Simulation summary

Task: estimate the r2SCAN meta-GGA result for Zn3HgS2Se2 (space group R3m).
Answer: formation energy per atom -0.70 eV/atom

Task: estimate the SCAN+rVV10 result for the barium calcium tin oxide BaCaSn2O6 (space group No. 123).
Answer: formation energy per atom -2.48 eV/atom

Task: estimate the DFT-LDA result for the Co-Ir-Ni-Cu compound CoIrNi2Cu2 (space group No. 12) (remark: doubtful: it includes the strain energy of another functional's geometry).
Answer: formation energy per atom 0.11 eV/atom

Q: What does PET-OMat-S (machine-learned potential) give for FePt (space group Amm2)?
A: The formation energy per atom is -0.15 eV/atom.
In the lab, FePt (P4/mmm) shows a formation enthalpy of -46 kJ/mol (high-temperature direct synthesis calorimetry).

Task: estimate the vdW-DF2 result for the Ta-Nb-Co compound TaNbCo4 (space group No. 216).
Answer: formation energy per atom -0.18 eV/atom

Task: estimate the DFT-LDA result for the hafnium zirconium platinum sulfide HfZrPtS6 (space group No. 8) (remark: doubtful: it includes the strain energy of another functional's geometry).
Answer: formation energy per atom -1.25 eV/atom

Q: What does RPA@r²SCAN give for KHI2 (space group No. 166)?
A: The formation energy per atom is -0.89 eV/atom.

Q: What does DFT-LDA give for KCaClBr2 (space group No. 63)?
A: The formation energy per atom is -2.32 eV/atom.